Compound, Symmetry, Case, measured, Functional, Remark, Result
In2GaN3, "P-3m1, #164", under 10 GPa pressure, -, DD-r2SCANH, -, theoretical smallest direct gap 2.189 eV
1T-SnSe2, P-3m1, +2% uniaxial strain along [0001], unstrained SnSe2 (P-3m1): smallest direct gap 1.62 eV (optical measurement), LDA (VWN), -, theoretical smallest direct gap 1.020 eV
Cs2SnS2O8, R-3m, -, -, HSE06, -, theoretical smallest direct gap 5.328 eV
wolframite-type MgMoO4, P2/c, -, "MgMoO4 (C2/m): band gap 4.97 eV (single crystal, optical absorption edge)", PBEsol, -, theoretical smallest direct gap 2.623 eV
K2ThBr6, P-31m, -2% uniaxial strain along [11-20], -, HSE06+D3(BJ), -, theoretical smallest direct gap 5.623 eV; strain energy 0.532 meV/atom; stress along the uniaxial loading direction (positive for tension) -0.220 GPa
Cd2HfSnO6, "R3, #146", (0001)-plane biaxial strain: -1.5%, -, LC-ωPBE, -, theoretical smallest direct gap 9.210 eV
Lu2S2Te, "Immm, #71", -, -, LC-ωPBE, -, theoretical smallest direct gap 7.519 eV
RbAgI2O6, Pm, -, -, DD-RSH-CAM, -, theoretical smallest direct gap 4.454 eV
Ca3SnSe4, P4/mmm, at 1 GPa, -, HISS, -, theoretical smallest direct gap 0.726 eV
B20 RuGe, "P2_13, #198", (111)-plane biaxial strain: +0.75%, "unstrained RuGe (B20 cubic, P213): band gap 0.15 eV (ceramic, electrical resistivity)", B3PW91, doubtful, theoretical smallest direct gap 1.092 eV
Be4IrIn, F-43m, -, -, MS2, -, theoretical smallest direct gap 0.678 eV
chalcopyrite silver thiogallate, -, "+1.5% strain along the [001] axis, no transverse cell relaxation", "unstrained AgGaS2 (chalcopyrite, I-42d): band gap 2.55 eV", r²SCAN, -, theoretical smallest direct gap 1.511 eV
Cs5F4I, "C2/m, #12", -, -, HSE06, -, theoretical smallest direct gap 4.280 eV
Ag2HgGeSe2Te2, Fmm2, "+3% uniaxial strain along [100], other dimensions held", -, sX-LDA, -, theoretical smallest direct gap 0.213 eV
Ga2AlP2Sb, "Cm, #8", lattice fixed to that of Ga2AlP2As, -, r²SCAN, -, theoretical smallest direct gap 0.955 eV
NaLi2YP2, P-3m1, -, -, mBEEF, -, theoretical smallest direct gap 1.946 eV
Mg2Hg3Zn3Se8, "P3m1, #156", -, -, r²SCAN, -, theoretical smallest direct gap 0.400 eV
GaAlS2Se, Cm, -, -, GW (G₀W₀@HSE06), -, theoretical smallest direct gap 3.666 eV
CaCd2As2, "P-3m1, #164", -, -, HSE06, -, theoretical smallest direct gap 0.994 eV
BaSrSn2N4, "I-4, #82", uniaxially strained by -1% along [110], -, HSE06, -, theoretical smallest direct gap 2.291 eV
Zn6S3SeTe2, "P3m1, #156", -, -, M05-2X, -, theoretical smallest direct gap 3.616 eV
CaIrO3-type magnesium metagermanate, -, "+2% biaxial strain in (010), no Poisson relaxation", "unstrained MgGeO3 (Pbca): optical gap 5.68 eV (polycrystal, 295 K, diffuse reflectance)", DD-RSH-CAM, -, theoretical smallest direct gap 5.940 eV
K2TeS3, Cc, on the lattice of Ag2TeS3, -, HSE06, -, theoretical smallest direct gap 2.209 eV
RbIBr2 (rubidium dibromoiodide), "R-3m, #166", lattice fixed to that of KIBr2, -, LDA, -, theoretical smallest direct gap 1.979 eV
PtZnGe4N4, "P4_2/mcm, #132", -, -, HSE06, -, theoretical smallest direct gap 2.580 eV
Ga2GeSe, "I-42d, #122", under 4 GPa pressure, -, TASK, -, theoretical smallest direct gap 1.767 eV
AlGeO3, P-31m, at 10 GPa, -, r²SCAN, -, theoretical smallest direct gap 4.705 eV
TiRuIrAl, "F-43m, #216", -, -, rev-vdW-DF2, -, theoretical smallest direct gap 0.360 eV
SnTiSi2O7, "C2, #5", lattice fixed to that of SnZrSi2O7, -, HSE06, -, theoretical smallest direct gap 2.879 eV
K2TlInCl8, "I-4, #82", under 3 GPa pressure, -, r²SCAN, -, theoretical smallest direct gap 3.084 eV
Sn3S2Se4, "P3m1, #156", uniaxially strained by -1% along [0001], -, HSE06+D3(BJ), -, theoretical smallest direct gap 1.707 eV; strain energy 0.276 meV/atom; stress along the uniaxial loading direction (positive for tension) -0.391 GPa
MgSbSe2Br, "C2/m, #12", -, -, LDA (VWN), -, theoretical smallest direct gap 1.561 eV